With PBE+D3(BJ), we obtain for an isolated sheet of MoSTe (double layer, interlayer rotation 180°, Te at the Mo top site) a calculated band gap of 0.00 eV.
With DFT-LDA, we obtain for an isolated sheet of HfSSe (parallel bilayer, S-on-Hf stacking) a calculated band gap of 0.36 eV.
Calculations on Ti2Ni2SiGe (space group R3m) (1 + 1 superlattice) with DFT (PBE) yield a calculated band gap of 0.71 eV.
With DFT (PBEsol), we obtain for InGa3As2P2 (space group Pm) a calculated band gap of 0.43 eV.
Calculations on Al$_{3}$InP$_{4}$ (space group Amm2) with GW (G0W0 from PBE) yield a calculated band gap of 2.04 eV.
Calculations on ThPS (space group P4/nmm) with DFT (PBEsol) yield a calculated band gap of 0.00 eV. As measured, it has a band gap of 0 eV (metallic, no gap).
Calculations on SnCs$_{2}$Br$_{3}$Cl$_{3}$ (space group R3m) (m/n superlattice, m = 1, n = 1) with r2SCAN meta-GGA yield a calculated band gap of 2.32 eV.
With GW (G0W0 from PBE), we obtain for WMoSe2Te2 (space group P3m1) (remark: doubtful) a calculated band gap of 0.87 eV.
Calculations on Sb (space group P6/mmm) with revPBE yield a calculated band gap of 0.00 eV. As measured, Sb (amorphous) has a band gap of 0.1 eV.
Calculations on SnPdCuAg (space group Pmn2$_{1}$) with AM05 yield a calculated band gap of 0.00 eV.
Calculations on rock-salt MgS (space group Fm-3m) with GLLB-SC yield a calculated band gap of 5.38 eV.
With r2SCAN meta-GGA, we obtain for ZnMgAuNi (space group P4/mmm) (m/n superlattice, m = 1, n = 1) a calculated band gap of 0.00 eV.
With revTPSS, we obtain for GaLiSeS (space group P2/c) (m/n superlattice, m = 2, n = 2) a calculated band gap of 1.04 eV.
With DFT (PBEsol), we obtain for AuAgO (space group Cmme) a calculated band gap of 0.39 eV.
With DFT (PBEsol), we obtain for Li$_{2}$NaRbSe$_{4}$ (space group P$\bar{6}$m2) (m/n superlattice, m = 3, n = 3) a calculated band gap of 0.53 eV.
Calculations on Hg$_{2}$CdZnS$_{2}$Te$_{2}$ (space group P3m1) (m/n superlattice, m = 2, n = 2) with DFT-LDA yield a calculated band gap of 0.00 eV.